HSE12s+SOC predicts that trigonal GaBNP (P3m1, No. 156) has a calculated band-gap energy of 1.42 eV. HSE06 predicts that the trirutile Li2GeF6(001) surface (8.8 Å thick film) has a calculated band-gap energy of 8.76 eV. r²SCAN predicts that monoclinic CrAgSrTe3 (P2_1/m, No. 11) has a calculated band-gap energy of 0.00 eV. PBEsol predicts that a (001) surface slab of RuNb2 (~10 Å thick, outermost Nb replaced by Al) has a calculated band-gap energy of 0.00 eV. HSE06 predicts that the monoclinic ZrO2(010) surface (C2/m, No. 12) (16.3 Å thick film) has a calculated band-gap energy of 5.39 eV. As measured, bulk ZrO2 (phase not stated) has a band gap of 5.8 eV. HSE03 gives monoclinic CaGe2P2 (C2/m, No. 12) a calculated band-gap energy of 0.00 eV. HSE12s predicts that a 2D sheet of SnZrS4 has a calculated band-gap energy of 1.22 eV. HSE06 predicts that the cubic WCs2Br6(110) surface (Fm-3m, No. 225) (11.2 Å thick film) (remark: doubtful) has a calculated band-gap energy of 0.57 eV. r²SCAN predicts that a (10-10) surface slab of PdCrP (~11 Å thick, outermost Cr replaced by W) has a calculated band-gap energy of 0.00 eV. r²SCAN gives monoclinic GaCuV2 (P2_1/m, No. 11) a calculated band-gap energy of 0.00 eV. PBEsol gives rhombohedral AlZnAsS (R3m, No. 160) a calculated band-gap energy of 1.18 eV. r²SCAN predicts that monoclinic Al3Pt2Ba2 (C2/m, No. 12) has a calculated band-gap energy of 0.00 eV. HSE06 gives WCo (P-1) a calculated band-gap energy of 0.00 eV. HSE06 predicts that Cd8Se3STe4 (Pm) has a calculated band-gap energy of 1.00 eV. HSE06 predicts that monoclinic Al2CuMo4Nb (Pm, No. 6) has a calculated band-gap energy of 0.00 eV. HSE06 predicts that tetragonal GeP has a calculated band-gap energy of 0.00 eV. As measured, GeP (C2/m) has a band gap of 0.9 eV. r²SCAN predicts that the (100) surface of InGaAl2O6 (C2/c) (8.0 Å film) has a calculated band-gap energy of 2.74 eV. r²SCAN+D3(BJ) gives a sheet of In3Ga3S2Te4 (Cm) (2 layers) a calculated band-gap energy of 1.51 eV. HISS predicts that the trigonal Al3GaN2P2(11-20) surface (P3m1, No. 156) (5.2 Å thick film) has a calculated band-gap energy of 2.63 eV. HSE06 gives the orthorhombic SnPd2Ca(100) surface (Pna2_1, No. 33) (11.2 Å thick film) a calculated band-gap energy of 0.00 eV. r²SCAN predicts that a (100) surface slab of BiPd2Ca2 (ca. 8 Å thick, in the ordered crystal's own setting, outermost Ca sites occupied by Ba) has a calculated band-gap energy of 0.00 eV. HSE06 predicts that the cubic Sc6Mg2N(111) surface (Fm-3m, No. 225) (10.4 Å thick film) has a calculated band-gap energy of 0.00 eV. PBEsol gives the orthorhombic MoTa3(001) surface (Imma, No. 74) (9.2 Å thick film) a calculated band-gap energy of 0.00 eV. GW (G₀W₀@r²SCAN) predicts that triclinic ScK3H4F2 (P-1, No. 2) has a calculated band-gap energy of 6.44 eV. LDA gives tolbachite (CuCl2) (C2/m, No. 12) a calculated band-gap energy of 0.21 eV. PBEsol gives monoclinic Ni2CoFe6Mn6 (Cm, No. 8) (remark: doubtful) a calculated band-gap energy of 0.00 eV. HISS predicts that the tetragonal CdBa2(110) surface (I4/mmm, No. 139) (14.8 Å thick film) has a calculated band-gap energy of 0.00 eV. LDA gives the tetragonal Cu8As(100) surface (I4/mmm, No. 139) (7.7 Å thick film) a calculated band-gap energy of 0.00 eV. r²SCAN gives the orthorhombic Au5Hf(100) surface (Cmmm, No. 65) (13.0 Å thick film) a calculated band-gap energy of 0.00 eV. r²SCAN+rVV10 gives orthorhombic Sn2FeZrHf5 (Amm2, No. 38) a calculated band-gap energy of 0.00 eV. r²SCAN+SOC gives the trigonal HgGeS(11-20) surface (P3m1, No. 156) (8.9 Å thick film) a calculated band-gap energy of 0.81 eV. HSE03 predicts that the tetragonal FeCuSr2O3S(100) surface (P4/nmm, No. 129) (3.8 Å thick film) (remark: doubtful: a reported test of magnetic order or of stability may not show what is said of it) has a calculated band-gap energy of 0.00 eV.